Simulation summary

PBEsol, at 300 K with vibrations run on L10 CoPt finished: atomic volume at 300 K with phonon contributions (PBEsol) = 13.08 Å³ per atom [experimental value: volume 13.34 Å³/atom (diffraction)]
PBEsol, at 300 K with vibrations run on α-GeTe [R3m] finished: atomic volume at 300 K with phonon contributions (PBEsol) = 26.49 Å³ per atom [experimental value: GeTe (Fm-3m): volume 27.16 Å³/atom (diffraction)]